When monoclinic As1 Bi1 Sr2 Zn1 [P21/m] is calculated with r2SCAN shifted to the HSE06 gap+SOC, the refractive index n_b at 589 nm is 3.26, the refractive index at 589 nm at 31° to the c axis is 3.40 and the real part of the refractive index at 589 nm with the electric field 15° off the a axis is 4.05.
When tetragonal Cd3 Mg2 S4 Te1 [I-4m2] is calculated with r2SCAN+rVV10 shifted to the HSE06 gap, the real part of the refractive index at 589 nm with the electric field perpendicular to c is 2.46 and the refractive index at 589 nm for light polarized along c is 2.44.
When orthorhombic Ge1 K2 O4 Zn1 [Pca21] is calculated with r2SCAN shifted to the HSE06 gap, the n_a(589 nm) is 1.70, the refractive index n_b at 589 nm is 1.70 and the refractive index at 589 nm for light polarized along c is 1.71.
When K3AgSe2 [R-3c] is calculated with r2SCAN+rVV10 shifted to the HSE06 gap, the real part of the refractive index at 589 nm with the electric field perpendicular to c is 1.93 and the refractive index at 589 nm for light polarized along c is 2.23.
We ran r2SCAN+rVV10 shifted to the HSE06 gap on triclinic C14H11NO2 [P-1] and found that its refractive index at 589 nm for light polarized at 34° to b is 1.77, its real part of the refractive index at 589 nm with the electric field 33° off the a axis is 1.85 and its refractive index at 589 nm at 45° to the c axis is 1.90.
We ran r2SCAN shifted to the HSE06 gap on RbPbPO4 [P21/m] and found that its principal refractive index at 589 nm (axis nearly normal to the ab plane) is 1.74, its refractive index n_b at 589 nm is 1.77 and its real part of the refractive index at 589 nm with the electric field 9° off the a axis is 1.79.
We ran r2SCAN+rVV10 shifted to the HSE06 gap on rhombohedral Ba1 O6 Se2 Tl2 [R-3m] and found that its real part of the refractive index at 589 nm with the electric field perpendicular to c is 1.79 and its refractive index at 589 nm for light polarized along c is 1.72.
When orthorhombic Al1 H1 O2 [Cmc21] is calculated with r2SCAN+rVV10 shifted to the HSE06 gap, the n_a(589 nm) is 1.62, the refractive index n_b at 589 nm is 1.64 and the refractive index at 589 nm for light polarized along c is 1.64. When Al1 H1 O2 (Cmc21) is measured, the refractive index is 1.661 (at 589 nm, greatest principal value, optical mineralogy).
When CsAgTiCl6 [P312] is calculated with r2SCAN+rVV10 shifted to the HSE06 gap, the real part of the refractive index at 589 nm with the electric field perpendicular to c is 2.05 and the refractive index at 589 nm for light polarized along c is 1.84.
We ran r2SCAN+U shifted to the HSE06 gap on triclinic F4 In1 Mn1 [P-1] and found that its refractive index at 589 nm at 43° to the c axis is 1.74, its refractive index at 589 nm for light polarized at 50° to b is 1.77 and its real part of the refractive index at 589 nm with the electric field 48° off the a axis is 2.08.
When Bi2TeSeBr2 [P3m1] is calculated with r2SCAN+rVV10 shifted to the HSE06 gap, the real part of the refractive index at 589 nm with the electric field perpendicular to c is 3.66 and the refractive index at 589 nm for light polarized along c is 3.23.
We ran r2SCAN shifted to the HSE06 gap on monoclinic As4 Ca2 Ce1 Zr1 [P2/m] and found that its n_a(589 nm) is 3.01, its refractive index n_b at 589 nm is 3.14 and its refractive index at 589 nm normal to the ab plane is 3.21.
We ran r2SCAN shifted to the HSE06 gap+SOC on trigonal As4 Sn1 Te7 [P-3m1] and found that its real part of the refractive index at 589 nm with the electric field perpendicular to c is 4.00 and its refractive index at 589 nm for light polarized along c is 4.89.
When orthorhombic F4 Mg1 Ni1 [Cmmm] is calculated with r2SCAN+U shifted to the HSE06 gap, the n_a(589 nm) is 1.47, the refractive index n_b at 589 nm is 1.46 and the refractive index at 589 nm for light polarized along c is 1.49.
We ran r2SCAN shifted to the HSE06 gap on orthorhombic Cu1 O6 Ta2 [Imm2] and found that its n_a(589 nm) is 2.23, its refractive index n_b at 589 nm is 2.32 and its refractive index at 589 nm for light polarized along c is 2.07.
We ran r2SCAN shifted to the HSE06 gap+SOC on BaAuNpO6 [C2] and found that its refractive index at 589 nm at 8° to the c axis is 2.07, its refractive index n_b at 589 nm is 2.34 and its refractive index at 589 nm nearly parallel to a* is 2.35.
We ran r2SCAN+rVV10 shifted to the HSE06 gap on BaAg2RuBr8 [P-1] and found that its refractive index at 589 nm for light polarized at 30° to b is 1.79, its refractive index at 589 nm at 32° to the c axis is 2.11 and its real part of the refractive index at 589 nm with the electric field 60° off the a axis is 2.30.
We ran r2SCAN shifted to the HSE06 gap on triclinic Cu2 S1 Se3 Sn1 Zn1 [P1] and found that its principal refractive index at 589 nm (axis nearly normal to the ab plane) is 3.52, its real part of the refractive index at 589 nm with the electric field 38° off the a axis is 3.89 and its refractive index at 589 nm for light polarized at 38° to b is 3.91.
When TlCuIrBr6 [C2] is calculated with r2SCAN+rVV10 shifted to the HSE06 gap, the real part of the refractive index at 589 nm with the electric field 22° off the a axis is 1.87, the refractive index n_b at 589 nm is 1.96 and the refractive index at 589 nm at 20° to the c axis is 2.12.
When Na2Al2TeS3 [C2] is calculated with r2SCAN+rVV10 shifted to the HSE06 gap, the n_a(589 nm) is 2.14, the refractive index n_b at 589 nm is 2.19 and the refractive index at 589 nm normal to the ab plane is 2.25.
When monoclinic Ac1 Al2 Cr1 O6 [C2/c] is calculated with r2SCAN+U shifted to the HSE06 gap, the real part of the refractive index at 589 nm with the electric field 7° off the a axis is 1.85, the refractive index n_b at 589 nm is 1.88 and the principal refractive index at 589 nm (axis nearly normal to the ab plane) is 1.88.
When monoclinic Br1 Po1 Rh1 [C2/m] is calculated with r2SCAN+rVV10 shifted to the HSE06 gap, the refractive index at 589 nm nearly parallel to a* is 4.20, the refractive index at 589 nm at 4° to the c axis is 4.50 and the refractive index n_b at 589 nm is 4.92.
We ran r2SCAN+rVV10 shifted to the HSE06 gap on monoclinic C2HO2Cl3 [P21/c] and found that its refractive index n_b at 589 nm is 1.63, its refractive index at 589 nm at 7° to the c axis is 1.64 and its refractive index at 589 nm nearly parallel to a* is 1.75.
We ran r2SCAN+U shifted to the HSE06 gap on trigonal Ce1 Mn1 O8 P2 [P-3m1] and found that its real part of the refractive index at 589 nm with the electric field perpendicular to c is 2.07 and its refractive index at 589 nm for light polarized along c is 1.67.